Calculated properties

| formula | experimental value | theory | calculated energy band gap [eV] |
|---|---|---|---|
| magnesium scandium sulfide thiospinel | band gap 3.0 eV (powder, 300 K, optical) | PBEsol | 1.45 |